Computed values

According to r2SCAN, CaAu$_{2}$ (No. 191) has a magnetic moment per atom of 0.00 μ_B/atom. According to r2SCAN, K$_{2}$Ba$_{2}$OTe$_{2}$ (No. 139) has a magnetic moment per atom of 0.00 μ_B/atom. According to r²SCAN+rVV10 with independent particles and HSE06's gap, AcCl3 (P63/m) (gap: HSE06, wavelength: 589, thickness: 500) has an electronic contribution to the relative permittivity at the independent-particle level of 3.36. According to r²SCAN+rVV10, Sc$_{2}$Pt$_{2}$Sn (No. 127) has a density ρ of 10.58 g/cm³, a cohesive energy per atom of 5.99 eV/atom and a density of states at the Fermi level of 0.509 per eV per atom. At the r²SCAN+rVV10 level, Cs$_{2}$RbAlCl$_{6}$ (No. 225) shows an enthalpy of formation of -2.20 eV/atom. According to r²SCAN+rVV10, PdSi$_{3}$P$_{4}$ (No. 121) (remark: without LO-TO splitting) has a top zone-centre optical mode of 505 1/cm. At the r²SCAN+D4 level, Hg2Br (C2/m) shows an enthalpy of formation of -0.29 eV/atom. According to r2SCAN, RbSrPt2As2 (P-3m1) has an enthalpy of formation of -0.82 eV/atom. At the r²SCAN+rVV10 level, LaThN$_{2}$Br (No. 12) shows a lowest directional κ$_{L}$ at 300 K (r2SCAN+vdW) of 2.58 W/(m K), a Wigner coherence term as a fraction of the total lattice thermal conductivity at 300 K (r2SCAN, Boltzmann transport) of 2 %, a mean phonon Γ/ω (r2SCAN+vdW, 300 K) of 1.0 %, a κ$_{L}$,max/κ$_{L}$,min (r2SCAN+vdW, 300 K) of 4.2, a Λ at κ$_{cum}$/κ$_{L}$ = 0.5 (r2SCAN phonon BTE, 300 K) of 42.3 nm and an isotropic average of the lattice thermal conductivity tensor at 300 K without isotopic disorder (phonon Boltzmann equation, r2SCAN meta-GGA) of 7.03 W/(m K). According to r²SCAN+rVV10, Y$_{2}$MgSbPo$_{2}$ (No. 164) has an enthalpy of formation of -1.14 eV/atom. According to r²SCAN+D4, AcSbTe$_{4}$ (No. 99) has a density ρ of 7.18 g/cm³, an energy above the convex hull of competing phases of 90 meV atom⁻¹ and a density of states at the Fermi level of 0.32 per eV per atom. According to r2SCAN, BaGe$_{2}$ (No. 191) has an α$_{sol}$ (flat surface) of 47 %, a −ε$_{1}$/ε$_{2}$ at 633 nm of 0.00, a reflectance at 633 nm of 34 %, a visible light transmittance of a film 10 nm thick of 35 %, a variation of reflectance R with polarisation at 633 nm of 28 points and a middle principal plasma frequency normalised by the highest of 1. At the r²SCAN+rVV10 level, Pb$_{2}$(PF$_{6}$)F$_{3}$ (No. 150) shows a density ρ of 5.56 g/cm³, an energy above the convex hull of competing phases of 38 meV atom⁻¹ and a cohesive energy per atom of 4.20 eV/atom. According to r2SCAN, NaHf$_{2}$N$_{3}$ (No. 71) has a density ρ of 9.80 g/cm³, an energy above the convex hull of competing phases of 40 meV atom⁻¹ and a cohesive energy per atom of 6.32 eV/atom. According to PBEsol, from the optical spectrum, Sc2RhO2 (I4/mmm) (wavelength: 633, thickness: 10) has a Drude plasma frequency of 3.81 eV. At the r²SCAN+rVV10 level, MgNb2O6 (Pbcn) shows an enthalpy of formation of -3.04 eV/atom. In experiments on it, the formation enthalpy is -2576 kJ/mol (powder, DSC heat of reaction of MgO with Nb2O5). According to r2SCAN, InSbBr$_{6}$ (No. 5) has an electron effective mass for density of states calculations of 1.96 m_e, a minimum directional electron effective mass of 1.01 m_e, an electron effective mass in the heaviest direction of 1.82 m_e, a splitting between the lowest and next conduction bands at the conduction band minimum of 0.99 eV, a valence-band DOS effective mass of 3.55 m_e and a hole effective mass in the lightest direction of 1.03 m_e. According to r2SCAN, KTeO2F (Cm) has a highest Γ-point phonon frequency without LO–TO splitting of 756 1/cm, a frequency of the most intense Raman mode in the 120–400 cm⁻¹ range of 357 1/cm, an absolute Raman efficiency of the dominant line in the 120–400 cm⁻¹ window of 217.9 10⁻⁹ per cm and steradian, a total Raman efficiency S$_{tot}$ in the 120–400 cm⁻¹ window without LO lines of 476.8 10⁻⁹ per cm and steradian and a Raman area ratio A$_{peak}$/A$_{total}$ (strongest peak within 120–400 cm⁻¹ over full spectrum) of 17 %. At the r2SCAN level, CoNi4Ga6 (P4/mmm) shows a root-mean-square band velocity at E$_{F}$ of 5.20 10⁵ m/s and a plasma frequency anisotropy ω$_{p}$,max/ω$_{p}$,min of 1.09. At the r2SCAN level, CaMgH (No. 129) shows an enthalpy of formation of -0.34 eV/atom. At the r2SCAN level, HfCu$_{2}$P$_{2}$ (No. 164) shows a r2SCAN electron-phonon resistivity at 300 K in the lowest-resistivity direction of 19.15 μΩ-cm, a resistivity anisotropy ρ$_{max}$/ρ$_{min}$ (r2SCAN) of 1.55, a phonon-limited resistivity at 77 K from the Ziman formula (r2SCAN) of 3.53 μΩ-cm, a phonon-limited temperature coefficient of resistivity α (r2SCAN, 300 K) of 0.38 % per K, a Drude momentum relaxation time at T = 300 K calculated with r²SCAN of 29.3 fs and a ħω_p (r²SCAN) of 2.58 eV. At the r2SCAN level, Ti$_{3}$Cu (No. 123) shows a density ρ of 5.48 g/cm³, an energy above the convex hull of competing phases of 37 meV atom⁻¹, a cohesive energy per atom of 4.54 eV/atom and a density of states at the Fermi level of 0.72 per eV per atom. According to PBEsol, Zr$_{2}$CSe MAX phase (No. 194) has a density ρ of 7.10 g/cm³ and a density of states at the Fermi level of 0.15 per eV per atom. At the r2SCAN level, CaMgPH (No. 156) shows an enthalpy of formation of -0.87 eV/atom.